Simulation summary

- Pb2HfTiO6 [P4mm], (001) biaxial strain, ε = -2%: DFT-PBE (remark: doubtful) electron band mass 1.09 m0
- C15 NbCr2 [Fd-3m], under biaxial strain of +3% in the (001) plane, other dimensions fixed: DFT-PBE N(E) within ~0.2 eV of EF 1.147 states/eV per atom, elastic strain energy 33.77 meV/atom, mean biaxial stress (tension positive) 12.84 GPa
- NiSi [P6_3/mmc], relaxed from the NiAs structure type: DFT-PBEsol (remark: doubtful: it includes the strain energy of another functional's geometry) heat of formation -0.46 eV/atom; vs observed: NiSi (Pnma): formation enthalpy = -89.6 kJ/mol (298 K)
- FeI2, two-dimensional crystal, biaxial strain ε∥ = +1.2%: HSE03 calculated Eg 0.00 eV
- SnZrO3 [R3m], (0001) biaxial strain, ε = -0.5%: PET-MAD-S 1.6+D3(BJ) (machine-learned potential) mean atomic volume 14.5 Å³ per atom
- AlSb [Cmcm]: PET-MAD-S 1.6 (machine-learned potential) mean atomic volume 23.2 Å³ per atom; vs observed: AlSb (F-43m): volume = 28.86 Å³/atom (diffraction)
- alpha-cristobalite SiO2: DFT-PBE total-energy difference E − E_C2221 -0.99 meV/atom
- TaMo2 [I4/mmm]: AM05 (remark: doubtful: it includes the strain energy of another functional's geometry) heat of formation -0.16 eV/atom
- Ba3In2O6 [I4/mmm]: AM05 hole effective mass (harmonic mean over directions) 1.169 m0
- Sr2ZrSnO6 [I4/m]: rigid-ion Morse (force field) mean atomic volume 13.7 Å³ per atom
- LiBiTe2 [R3m]: DFT-PBEsol theoretical density 5.393 g/cc, nearest-neighbor distance averaged over all atoms 2.820 Å, a-axis length 5.088 Å, c 19.42 Å, avg. NN distance at the Bi site (4 neighbors) 2.962 Å
- WCoGe2Si2 [P4/mmm], keeping the WMoGe2Si2 lattice: DFT-r2SCAN N(E) within ~0.2 eV of EF 0.313 states/eV per atom
- ZrSeTe, two-dimensional crystal, -2% in-plane uniaxial strain perpendicular to the shortest lattice vector: DFT-PBEsol nearest-neighbor distance averaged over all atoms 2.725 Å, distance between the outermost atomic planes 3.421 Å, min. Te–1NN distance 2.884 Å, longest center-to-vertex distance in the Te coordination polyhedron 2.901 Å, in-plane transverse strain 0.284 %
- Y2AlSi2 [Immm], +1.5% [010] uniaxial strain: DFT-r2SCAN longest center-to-vertex distance in the Al coordination polyhedron 2.635 Å, strain averaged over the two transverse directions -0.405 %
- GaAlO3 [Cm], +1% biaxial strain in the (001) plane: PET-OMAD-S+D3(BJ) (machine-learned potential) mean atomic volume 10.0 Å³ per atom
- InS [P6_3/mmc]: PET-OMat-S+D3(BJ) (machine-learned potential) single-crystal elastic constant C44 10.82 GPa, Poisson's ratio (Voigt–Reuss–Hill average) 0.259
- YNiAl4 [Cmcm]: DFT-PBE magnetic moment 0.00 μ_B/atom
- NaGaSSe, two-dimensional crystal: DFT-r2SCAN calculated Eg 0.00 eV
- W5Ge3Si7 [Fmm2], (001) biaxial strain, ε = +1.5%: DFT-PBE mean atomic volume 14.5 Å³ per atom
- ZrNiSi2 [Pmn2_1], (001) biaxial strain, ε = +1%: DFT-PBEsol mean atomic volume 14.2 Å³ per atom
- GeSi3O8 [C2]: PBE+rVV10L+U electron band mass 0.59 m0
- Ba3HfTi2O9 [P4mm], -3.6% biaxial strain in the (001) plane, other dimensions held: SevenNet-l3i5+D3(BJ) (machine-learned potential) (remark: doubtful) elastic strain energy 48.86 meV/atom, mean biaxial stress (tension positive) -17.57 GPa
- Hg4S3Te [I-42m], I-42m order: DFT (LDA) energy relative to the P-4m2 ordering -3.783 meV/atom
- AlGa2P2As [I-4m2]: DFT-PBEsol (remark: without LO-TO splitting) highest phonon wavenumber at q = 0 (without LO–TO splitting) 430 cm⁻¹